First-principles data

Compound; Space group; System; Functional; Volume per atom [Å³ per atom]; observed
Nb9AsO25; P4/n, tetragonal; +3% uniaxial strain along [110]; r²SCAN; 13.7; -
Zn5SeTe4; I-4, tetragonal; -; WC; 27.5; -
stannite Cu2CdGeSe4; I-42m, tetragonal; -1% biaxial strain in the (001) plane; GGA-PBEsol; 22.5; -
B2 YSb; -; -; HSE; 27.3; YSb (Fm-3m): volume 29.28 Å³/atom (diffraction)
KAlBiH; P3m1, trigonal; -; r²SCAN+D3(BJ); 25.6; -
LaSm3N4; Pm-3m, cubic; -1.2% uniaxial strain along [110]; PET-OMat-S (machine-learned potential); 16.8; -
Hf4InGaC2; R-3m, rhombohedral; -; r²SCAN; 16.8; -
BaIn4Sb2; C2/m; -; GGA-PBEsol; 29.8; -